cubic ordered NaBr0.75Cl0.25 (space group Pm-3m), on the lattice of Ag4Br3Cl
functional: PET-MAD-S 1.6 (machine-learned potential)
remark: without LO-TO splitting
top zone-centre optical mode: 195 1/cm

α-cristobalite SiO2, +4.5% shear strain between [001] and [100]
functional: DFT-LDA
remark: without LO-TO splitting
top zone-centre optical mode: 1191 1/cm
measured: unstrained SiO2 (P41212): highest zone-centre phonon 1196 cm⁻¹ (powder, infrared spectroscopy)

cubic ordered Sr0.75Ca0.25F2 (space group Pm-3m)
functional: GGA-PBE
remark: without LO-TO splitting
top zone-centre optical mode: 354 1/cm

orthorhombic InSc2N3 (space group Immm)
functional: DFT-LDA
remark: without LO-TO splitting
top zone-centre optical mode: 563 1/cm

trigonal Sn2CuAg (space group P3m1)
functional: MACE-MPA-0 (machine-learned potential)
remark: without LO-TO splitting
top zone-centre optical mode: 185 1/cm

InSe, isolated sheet
functional: PET-OMat-S (machine-learned potential)
remark: without LO-TO splitting
top zone-centre optical mode: 215 1/cm

rhombohedral TiBaO3
functional: GGA-PBE
remark: without LO-TO splitting
top zone-centre optical mode: 540 1/cm
measured: highest zone-centre phonon 522 cm⁻¹ (single crystal, Raman scattering)

orthorhombic Nb3HfSi8 (space group C222)
functional: PET-MAD-S 1.6 (machine-learned potential)
remark: without LO-TO splitting
top zone-centre optical mode: 398 1/cm